HSE06+D3(BJ) run on C4 N5 S3 (P-1), at p = 4 GPa finished: V/N = 12 Å³/atom [measured: C4 N5 S3 (P-1) at ambient pressure: volume = 13.91 Å³/atom (293 K, diffraction)]
DFT-PBEsol run on Au2 K2 Te4 Zr1 (P2), C222 configuration, 50% heteroatomic pairs finished: V/N = 31 Å³/atom
DFT-HSE06 run on Ag1 Cs1 O2 (Pmmm) finished: V/N = 20 Å³/atom
DFT-PBEsol run on Zr2MnS4 (Fd-3m), spins ferromagnetic finished: V/N = 20 Å³/atom
DFT-r2SCAN run on Cl2 O1 Zn2 (Fddd), under uniaxial strain of +1.5% in the [001] direction finished: V/N = 17 Å³/atom
DFT-r2SCAN run on Ba1 Pb1 Se6 Ta2 (P4/mmm) finished: V/N = 26 Å³/atom
PET-OMat-S (machine-learned potential) run on Ag1 Hg1 I1 S1 (Pmma), biaxially strained by +2.4% in the (001) plane finished: V/N = 31 Å³/atom [measured: unstrained Ag1 Hg1 I1 S1 (Pmma): volume = 29.06 Å³/atom (diffraction)]
PET-MAD-S 1.6 (machine-learned potential) run on Ni5 Si1 (P-62m), under uniaxial strain of +0.75% in the [11-20] direction finished: V/N = 10 Å³/atom
DFT-r2SCAN run on O7 Sr1 Ti3 (P2_1/m), under uniaxial strain of +1% in the [100] direction finished: V/N = 12 Å³/atom
DFT-PBEsol run on cubic KTaO3 finished: V/N = 13 Å³/atom [measured: volume = 12.69 Å³/atom (298 K, diffraction)]
PET-OMat-S (machine-learned potential) run on ordered HfIrCoIn0.5Ga0.5 (P-4m2), biaxially strained by -1% in the (001) plane finished: V/N = 16 Å³/atom
r2SCAN+rVV10 run on S1 Sc2 Te2 (R-3m) finished: V/N = 26 Å³/atom
DFT-r2SCAN run on CsCl-type CsBr, biaxially strained by -1.6% in the (110) plane finished: V/N = 40 Å³/atom
DFT-r2SCAN run on Hf1 Rh5 (Cmmm), biaxially strained by -1.5% in the (100) plane finished: V/N = 14 Å³/atom
MACE-MPA-0 (machine-learned potential) run on Ag1 Cu2 Ga1 Te4 (I-42m) finished: V/N = 29 Å³/atom
DFT-r2SCAN run on Au5 Zn3 (P4/mmm) finished: V/N = 16 Å³/atom
SevenNet-0 (machine-learned potential) run on Ge1 La6 Sb2 (Amm2) (remark: doubtful) finished: V/N = 33 Å³/atom
DFT-PBEsol run on Cu2 Nb1 (I4/mmm) finished: V/N = 13 Å³/atom
DFT-PBEsol run on Bi1 O6 Sr1 Ta1 (P312) finished: V/N = 15 Å³/atom
SCAN run on Cd2 Hg1 Se2 Te1 (P3m1) finished: V/N = 31 Å³/atom
r2SCAN+D3(BJ) run on Hf1 S1 Se2 Ta1 Te1 (C2/m), biaxially strained by +1.6% in the (010) plane finished: V/N = 25 Å³/atom
EAM (force field) run on Co7Ni2Cu (P3m1) finished: V/N = 11 Å³/atom
DFT-HSE06 run on RbTlSc2S4 (P-6m2) finished: V/N = 24 Å³/atom
rVV10 run on As2 Mg2 Sc1 (P-3m1), biaxially strained by -2% in the (10-10) plane finished: V/N = 21 Å³/atom
r2SCAN+D3(BJ) run on ordered TiCl1.5Br1.5 (Amm2), biaxially strained by +3% in the (010) plane finished: V/N = 27 Å³/atom
DFT (LDA) run on As1 Ca2 I1 (P3m1) finished: V/N = 32 Å³/atom [measured: As1 Ca2 I1 (R-3m): volume = 31.10 Å³/atom (diffraction)]
DFT-r2SCAN run on Ag3 Bi1 Se4 (I-42m), biaxially strained by +1.2% in the (001) plane finished: V/N = 28 Å³/atom
CHGNet 0.3.0 (machine-learned potential) run on B6 Nb5 (Cmmm), under uniaxial strain of +1% in the [010] direction finished: V/N = 11 Å³/atom
DFT-HSE06 run on wolframite-type NiMoO4 (P2/c), -2% biaxial strain in the (001) plane finished: V/N = 10 Å³/atom
r2SCAN+D3(BJ) run on WZr2S4Se2 (P-6m2) finished: V/N = 22 Å³/atom
DFT-r2SCAN run on ordered Cd0.25Zn0.5Hg0.25Te (I-4) finished: V/N = 32 Å³/atom
DFT-PBEsol run on ordered Ba0.5Sr0.5Al2S4 (C222), biaxially strained by +2% in the (100) plane finished: V/N = 25 Å³/atom